DFT results

compound & space group & system & theory & remark & result & lab value \\
\hline
ecandrewsite (TiZnO3) & - & - & the study of doping limits (r²SCAN, against HSE06's band edges) & - & CBM energy minus n-type Fermi-level pinning energy 0.74 eV; p-type Fermi level limit above Ev 2.01 eV & - \\
double perovskite TaScBa2O6 & - & - & HSE & - & calculated minimum direct band gap 4.68 eV & band gap 4.66 eV (powder, diffuse reflectance) \\
BiPbTl2 & P4/mmm, No. 123 & (103) slab & r²SCAN & perhaps lowered by a distortion & γ_surf 0.26 J/m2 & - \\
InY4Te3 & Cmmm, No. 65 & - & r²SCAN+rVV10 & - & incompressibility 60 GPa & - \\
zircon-type VGdO4 & - & ion: H, by: interstitial, directions: 3 & a search for hops corrected in HSE06 (with a learned potential, which alone relaxed some or all structures) & - & Em (H_i, 3D, HSE06) 0.559 eV & - \\
In3Ni2Sc3 & P-62m, No. 189 & (20-21) slab, spin polarisation off & r²SCAN & - & γ_surf 1.30 J/m2 & - \\
Ca4CoO6 & R-3c & (11-20) surface & r²SCAN & - & ΔE_H* (anion site) -1.55 eV & - \\
Mg4TeSe2S & P-4m2, No. 115 & - & HSE & - & calculated energy gap 2.83 eV & - \\
Zr4ScN5 & I4/m, No. 87 & (001) slab & r²SCAN & on (001), O next to Zr, H to N and Zr & dissociation barrier of adsorbed H2O (r2SCAN) 0.15 eV; ETS for H2O dissociation in r2SCAN -0.482 eV & - \\
AlNb2C MAX phase & P6_3/mmc, No. 194 & (0001) slab & r²SCAN & - & molecular H2O adsorption energy (DFT, r2SCAN) -0.74 eV & - \\
GdSeF & P4/nmm, No. 129 & - & r²SCAN & - & ΔEf -3.16 eV atom⁻¹ & - \\
AgCuZnSnTe4 & I-4 & - & r²SCAN & - & V/N 30.4 Å^3/atom & - \\
high-temperature BaSiO3 & - & substitutional N impurity at the O site & the study of a defect in DD-RSH-CAM (with r²SCAN's lattice and size correction) & - & depth of the defect donor level below the conduction band edge (DD-RSH-CAM functional) 6.25 eV; defect acceptor level above the VBM (DD-RSH-CAM) 3.97 eV; min(ET − EV, EC − ET) for the deepest defect level in DD-RSH-CAM 3.97 eV & - \\
S8O & Pca21 & interstitial Li & the study of a defect in DD-RSH-CAM (with r²SCAN+rVV10's lattice and size correction) & - & depth of the defect donor level below the conduction band edge (DD-RSH-CAM functional) 1.38 eV; defect acceptor level above the VBM (DD-RSH-CAM) 3.33 eV; min(ET − EV, EC − ET) for the deepest defect level in DD-RSH-CAM 1.38 eV & - \\
ScSbTe3 & P2_1/m, No. 11 & neutral vacant Sb site, Sb-rich conditions & r²SCAN+rVV10 & - & E_f 1.00 eV & - \\
Nb2Ti2C3 & C2/m, No. 12 & (31-1) slab & the study of adsorption in HSE06 (starting from r²SCAN's structures) & - & ΔE_Cl* (HSE06) -2.208 eV & - \\
rock-salt BaTe & Fm-3m, No. 225 & (100) slab & r²SCAN+rVV10 & - & IP 4.52 eV & BaTe (cubic, Fm-3m): ionisation energy 4.8 eV (298 K, photoelectric threshold) \\
Au3RbSe2 & P-3m1, No. 164 & - & DD-r²SCANH with spin-orbit coupling & - & DD-r2SCANH minimum direct gap minus fundamental gap 0.52 eV & - \\
ordered Ge0.125Si0.875 & P-43m, No. 215 & - & r²SCAN & - & incompressibility 94 GPa & - \\
MnMgF5 & C2/c, No. 15 & - & r²SCAN+rVV10 & - & calculated density 3.47 g/cm³; formation energy with respect to competing phases 101 meV per atom; cohesive energy Ec 4.58 eV atom⁻¹ & - \\
ZnRh2Ge & Fm-3m, No. 225 & - & r²SCAN & - & shear elastic modulus 66 GPa; Young's modulus 180 GPa & - \\
L-Ta3LiO8 & - & substitutional Zr impurity at the Ta site & derived from HSE06, and from the study of a defect (r²SCAN, against HSE06's band edges) & - & energy distance of the dopant acceptor level from the valence or conduction band edge, whichever is closer 1.01 eV & - \\
ordered Mg0.5Zn0.5S & P-4m2, No. 115 & - & r²SCANh & - & ΔEf -1.34 eV atom⁻¹ & - \\
cubic double perovskite WMgSr2O6 & - & (100) slab & r²SCAN & - & γ_surf 1.33 J/m2 & - \\
WSeS & P-3m1, No. 164 & - & G₀W₀@r²SCAN & - & calculated QP gap at the G0W0 level 1.41 eV & WSeS (P3m1): optical gap 1.84 eV (film, 1 layer, photoluminescence band centre) \\
Pd31MnLa16B32C16 & I-42m, No. 121 & - & r²SCAN & - & calculated density 7.87 g/cm³; formation energy with respect to competing phases 37 meV per atom; cohesive energy Ec 5.92 eV atom⁻¹; DOS at EF 0.35 per eV per atom & - \\
Ni7TaP2 & I4/mmm, No. 139 & (103) slab, spin polarisation off & r²SCAN & - & γ_surf 1.84 J/m2 & - \\
YCrB2O6 & R-3, No. 148 & - & r²SCAN+U & - & shear elastic modulus 78 GPa; Young's modulus 205 GPa & - \\
ordered Sr0.8Ca0.2Cl2 & Immm, No. 71 & - & derived from HSE06, and from the study of self-trapping (r²SCAN, with the carrier's self-interaction removed), with any spin-orbit correction & - & calculated conduction band minimum relative to the small hole polaron level, with any spin-orbit correction to Eg 3.50 eV & - \\
SnTiO4 & P-42_1m, No. 113 & ion: O, by: vacancy, directions: 3 & r²SCAN (on a learned potential's structures, which DFT didn't relax again where its forces were small, with any size correction from that potential's own relaxations) & - & 3D O vacancy migration barrier 1.66 eV & - \\
PtAl35N36 & P3m1 & - & r²SCAN & - & ΔEf -1.52 eV atom⁻¹ & - \\
PbLaCuS3 & Pnma & - & r²SCAN+rVV10 & - & ΔEf -1.36 eV atom⁻¹ & - \\